DFT results

crystal  symmetry  system  theory  remark  result  experimental value
germanium  No. 136  (100) facet, H-terminated 11.2 Å slab  HSE06  -  computed lowest direct bandgap 2.349 eV; E_surf with the bulk solid and H2 molecules as reference states 0.260 J/m^2  -
thallium carbonate  No. 12  (001) facet, 6.4 Å thick  r2SCAN  -  computed lowest direct bandgap 3.538 eV  -
niobium(III) oxide  No. 148  (10-11) facet, 12.5 Å thick  N12-SX  -  computed lowest direct bandgap 1.130 eV  -
lanthanum titanium trioxide  No. 12  -  HSE06  doubtful  computed lowest direct bandgap 0.493 eV  LaTiO3 (orthorhombic perovskite, Pnma): band gap 0.2 eV (Mott gap)
titanium iron platinum antimonide (Ti2FePtSb2)  No. 122  (110) facet, 8.5 Å thick  HISS  -  computed lowest direct bandgap 0.939 eV  -
Br2GeI2Rb2  No. 139  (100) facet, 13.6 Å thick  HSE06  -  computed lowest direct bandgap 2.069 eV  -
Ba3C3IrN3  No. 176  (0001) facet, 11.4 Å thick  LDA  -  computed lowest direct bandgap 0.528 eV  -
Al2Ga3P2Sb3  No. 8  -  HSE06  -  computed lowest direct bandgap 1.345 eV  -
PdAgO2  C2/m  -  HSE06  -  computed lowest direct bandgap 2.168 eV  -
ordered In0.5Ga0.5Sb  No. 31  (110) facet, 8.7 Å thick  HSE06  -  computed lowest direct bandgap 1.133 eV  bulk In0.5Ga0.5Sb (alloy, F-43m): band gap 0.43 eV
barium osmium hydride (Ba2OsH6)  No. 225  -  vdW-DF2  -  computed lowest direct bandgap 2.075 eV  -
PS3Sn  No. 148  atomically thin sheet, 2-layer slab  r2SCAN+rVV10  -  computed lowest direct bandgap 2.050 eV  -
Hf2CSe  R3m  (11-20) surface, 5.1 Å film  HSE06  -  computed lowest direct bandgap 0.192 eV  -
potassium lithium antimonide (KLi2Sb)  No. 59  (010) facet, 14.0 Å thick  HISS+SOC  -  computed lowest direct bandgap 1.689 eV  -
BiGaO3  Pnma  (100) surface, 8.4 Å film  PBEsol  -  computed lowest direct bandgap 2.271 eV  -
ordered Cs0.8K0.2H  No. 166  (11-20) facet, 4.3 Å thick  HSE06  -  computed lowest direct bandgap 3.148 eV  -
In8Te2Se3S3  Cm  sheet, 2 layers  HISS  -  computed lowest direct bandgap 1.976 eV; directionally averaged hole effective mass (harmonic mean) 0.317 mₑ  -
MgZn4Se5  I-4  (100) surface, 13.5 Å film  HSEsol  -  computed lowest direct bandgap 2.033 eV  -
InSbSe  Pm  sheet, 1 layer  HSE06+D3  -  computed lowest direct bandgap 2.316 eV  -
BaGaSnH  P3m1  (11-20) surface, 11.3 Å film  HSE06  -  computed lowest direct bandgap 0.969 eV  -
Ca2V2O7  C2/m  (110) surface, 5.6 Å film  GW (G0W0 from PBE)  -  computed lowest direct bandgap 6.863 eV  bulk Ca2V2O7 (P-1): band gap 2.67 eV (powder, UV-visible absorption edge)
Ga2MgN4Si  No. 121  (100) facet, 6.8 Å thick  HSE06  -  computed lowest direct bandgap 0.802 eV  -
ordered InSe0.5S0.5  No. 10  -  PBEsol  -  computed lowest direct bandgap 1.201 eV  -
ordered In0.2Ga0.8Sb  No. 82  (100) facet, 14.7 Å thick  PBEsol  -  computed lowest direct bandgap 0.696 eV  -